{"formula": "hexagonal BeSe", "sg": "P6₃mc, no. 186", "xc": "r2SCAN+rVV10", "net magnetic moment [μB/atom]": 0.0}
{"formula": "Mg4Ga2N", "sg": "I41/amd", "case": "(101) surface", "xc": "DFT-r2SCAN", "work function [eV]": 3.3}
{"formula": "orthorhombic NaAlZrO₄", "sg": "Pnma, no. 62", "xc": "DFT-HSE06", "volume [Å³/atom]": 12}
{"formula": "monoclinic W₁₄Os₃Ir₁₅", "sg": "Pm, no. 6", "xc": "DFT-r2SCAN", "bulk modulus [GPa]": 366}
{"formula": "ZrIn26", "sg": "I4/mmm", "xc": "DFT-PBEsol", "volume [Å³/atom]": 25}
{"formula": "triclinic SrCuGaTeO₆", "sg": "P1̄, no. 2", "case": "(001) slab", "xc": "r2SCAN+U", "surface energy [J/m2]": 0.3}
{"formula": "orthorhombic Ta₂FeNiGe₂", "sg": "Pmn2₁, no. 31", "xc": "DFT-r2SCAN", "net magnetic moment [μB/atom]": 0.0}
{"formula": "triclinic CuNiVO₄", "sg": "P1̄, no. 2", "xc": "r2SCAN+U", "net magnetic moment [μB/atom]": 0.0}
{"formula": "PtReN2", "sg": "P63/mmc", "case": "(11-20) surface", "xc": "DFT-PBEsol", "work function [eV]": 4.5}
{"formula": "Ga3AlN4", "sg": "Amm2", "xc": "DFT-HSE06", "volume [Å³/atom]": 12}
{"formula": "cubic La₃SnO", "sg": "Pm3̄m, no. 221", "xc": "r2SCAN+rVV10", "formation energy [eV/atom]": -1.7}
{"formula": "cubic ErPt₃", "sg": "Pm3̄m, no. 221", "xc": "DFT-r2SCAN", "remark": "4f moments left out", "net magnetic moment [μB/atom]": 0.0}
{"formula": "trigonal Cs₆In₅AlF₁₈", "sg": "P3̄m1, no. 164", "xc": "derived from HSE06, and from the study of self-trapping (r2SCAN+rVV10, with the carrier's self-interaction removed), with any spin-orbit correction", "theoretical band gap, with any spin-orbit shift, less the depth of the self-trapped hole's level [eV]": 1.45}
{"formula": "monoclinic Bi₂O(SeO₃)(SeO₄)", "sg": "P2₁/c, no. 14", "xc": "HSE06+D3", "formation energy [eV/atom]": -0.9}
{"formula": "monoclinic HgZnGa₃As₃Se₂", "sg": "Cm, no. 8", "xc": "DFT-r2SCAN", "bulk modulus [GPa]": 65}
{"formula": "Na5YSb4Te10", "sg": "I41/a", "xc": "DFT-r2SCAN", "net magnetic moment [μB/atom]": 0.0}
{"formula": "orthorhombic Al₄SiC₄", "sg": "Pmmn, no. 59", "xc": "DFT (LDA)", "density [g/cm³]": 3.11, "experiment": "Al4SiC4 (hexagonal, P63mc): density 3.03 g/cm³"}
{"formula": "L-SbOF", "xc": "rev-vdW-DF2", "volume [Å³/atom]": 17, "experiment": "volume 16.62 Å³/atom (diffraction)"}
{"formula": "LaWB4", "sg": "P2/m", "xc": "r2SCAN+rVV10", "theoretical least direct gap [eV]": 0.15}
{"formula": "monoclinic Sr₂ScRhO₆", "sg": "P2₁/c, no. 14", "xc": "DFT-r2SCAN", "formation energy [eV/atom]": -2.6}
{"formula": "orthorhombic Li₃AlP₂", "sg": "Cmce, no. 64", "case": "(110) slab", "xc": "r2SCAN+rVV10", "surface energy [J/m2]": 0.9}
{"formula": "triclinic Ag₁₆Sn₇MoSe₈S₁₅Cl", "sg": "P1, no. 1", "xc": "r2SCAN+rVV10", "remark": "the magnetic order is undecided", "net magnetic moment [μB/atom]": 0.0}
{"formula": "cubic Ag₂Ir₃O₉", "sg": "I23, no. 197", "xc": "DFT-r2SCAN", "density [g/cm³]": 7.95, "cohesive energy [eV/atom]": 4.34, "states at Fermi level [per eV per atom]": 0.334}
{"formula": "monoclinic Ca₂Gd₄Al₇Si₃O₂₃N", "sg": "C2, no. 5", "xc": "DFT-r2SCAN", "volume [Å³/atom]": 11}
{"formula": "Ti37S40", "sg": "P-6m2", "xc": "DFT-r2SCAN", "remark": "the magnetic order is undecided", "largest atomic moment [μB]": 0.16, "magnetisation [T]": 0.02, "size of the spin polarisation at Fermi level [%]": 16, "lead of parallel spins over the best other order [meV per magnetic atom]": 3}
{"formula": "trigonal Au₂TiTe₆", "sg": "P3̄1m, no. 162", "xc": "r2SCAN+D4", "formation energy [eV/atom]": -0.2}
{"formula": "Sc5Zr2B13", "sg": "Pm", "case": "(50-4) surface", "xc": "DFT-r2SCAN", "surface energy [J/m2]": 2.7}
{"formula": "monoclinic BiSe₂", "sg": "C2/m, no. 12", "xc": "G0W0 with spin-orbit coupling", "theoretical band gap [eV]": 0.8}
{"formula": "triclinic ZnScGaTiO₆", "sg": "P1̄, no. 2", "xc": "DFT-r2SCAN", "theoretical least direct gap [eV]": 3.39}
{"formula": "NaSr4GdYAl(BO3)6", "sg": "P1", "xc": "DFT-HSE06", "theoretical band gap [eV]": 6.7}
{"formula": "orthorhombic SnSO₄", "sg": "Pnma, no. 62", "xc": "DFT-r2SCAN", "density [g/cm³]": 3.99, "energy above competing phases [meV/atom]": 45, "cohesive energy [eV/atom]": 4.39, "experiment": "density 4.15 g/cm³"}
{"formula": "triclinic YZr₄O₉", "sg": "P1, no. 1", "xc": "r2SCAN+rVV10", "formation energy [eV/atom]": -3.7}